Crystal & Space group & System & Method & Remark & Result & experiment \\
\hline
(001) Sr$_{3}$Si$_{2}$As$_{4}$ surface & C2/c & 6.2 Å film & PBEsol & - & surface energy 0.5 J/m2 & - \\
W$_{2}$IrPt & P4/mmm & neutral platinum vacancy, 36-atom cell & r2SCAN & - & density of states within about 0.4 eV of the Fermi level 0.595 states/eV per atom & - \\
BrI & Cmcm & - & HSE06+D3(BJ) & - & theoretical band gap 1.9 eV & - \\
Sc$_{2}$ZrO & Cmmm & - & r2SCAN & - & density of states within about 0.4 eV of the Fermi level 0.831 states/eV per atom; shear modulus (Hill average) 58.89 GPa; Young's modulus (Hill average) 148.0 GPa; Poisson's ratio (Hill average) 0.256; longitudinal speed of sound in a polycrystal 6.220 km/s; transverse speed of sound in a polycrystal 3.561 km/s & - \\
AlPSe3 & R3 & - & rVV10 & - & volume 24 Å³/atom & - \\
(100) BaY$_{2}$NiO$_{5}$ surface & Immm & 5.6 Å film & PBEsol & not the ground state; doubtful: two programs disagree under PBEsol & largest spin moment on one atom 1.510 μB & - \\
Mo$_{2}$S$_{3}$Te & Pmm2 & neutral molybdenum vacancy (site 4 of 4), 24-atom cell & DD-RSH-CAM & - & largest spin moment on one atom 0.509 μB & - \\
Gd2Ge2O7 & C2/m & neutral Ge vacancy, 33-atom cell & DSH & - & theoretical gap between filled and empty levels 4.904 eV; net spin moment of the cell 46 μB; largest spin moment on one atom 6.972 μB & - \\
(10-11) Hf$_{3}$N$_{4}$ surface & R-3m & 14.6 Å film & mTASK & - & electron affinity 3.0 eV & - \\
Au$_{5}$Ag & - & (10-10) film, about 9 Å thick ({11-20} on the underlying hexagonal axes), with Mg for the outermost Au & optPBE-vdW & - & work function 3.4 eV & - \\
(110) Sc$_{4}$PS$_{4}$ surface & I4/m & 17.3 Å film & HSE06 & - & work function 3.4 eV & - \\
(110) TiMnRh$_{2}$ surface & P4/mmm & 8.7 Å film & LDA & doubtful: it includes the strain energy of another functional's geometry & surface energy 2.2 J/m2 & - \\
ZrNb5N6 & P-6m2 & neutral N vacancy (site 3 of 3), 48-atom cell, from the pure elements & PET-OMAD-S (machine-learned potential) & - & formation energy 2.4 eV & - \\
Ga2AlAs3 & R3 & neutral As vacancy (site 3 of 4), 48-atom cell, from the pure elements & SevenNet-l3i5+D3(BJ) (machine-learned potential) & - & formation energy 2.7 eV & - \\
(110) ScZrRuIr surface & F-43m & 11.4 Å film & optB88-vdW & doubtful: it includes the strain energy of another functional's geometry & surface energy 2.2 J/m2 & - \\
Al$_{2}$InGaN$_{4}$ & Cm & - & r2SCAN & - & energy of mixing from AlGaN2 and AlInN2 in the P3m1 structure 4.247 meV/atom & - \\
rock-salt SnTe & Fm-3m & Co substituting for Sn, 1 in 16 & r2SCAN & - & substitution energy 1.3 eV & - \\
(11-20) SrPdSb surface & P-6m2 & 9.1 Å film & TASK & - & density of states within about 0.2 eV of the Fermi level 0.637 states/eV per atom & - \\
Ca$_{3}$WO$_{6}$ & R-3 & - & DD-RSH-CAM & - & theoretical band gap 6.3 eV & Ca3WO6 (P21/c): band gap 3.6 eV (powder, diffuse reflectance) \\
(110) Rb$_{5}$Cl$_{4}$I surface & I4/mmm & 10.1 Å film & WC & - & ionization energy 5.3 eV & - \\
CdZn$_{3}$Se$_{2}$Te$_{2}$ & R3m & - & r2SCAN & - & mean electron effective mass 0.11 m_e & - \\
Li$_{2}$BaSiSTeSe$_{2}$ & Cm & - & HSE12s & - & mean electron effective mass 0.39 m_e & - \\
Cs$_{5}$HF$_{4}$ & I4/m & - & HSE06 & - & formation energy -2.2 eV/atom & - \\
MgTiTa & P4/nmm & - & HSE06 & - & formation energy 0.1 eV/atom & - \\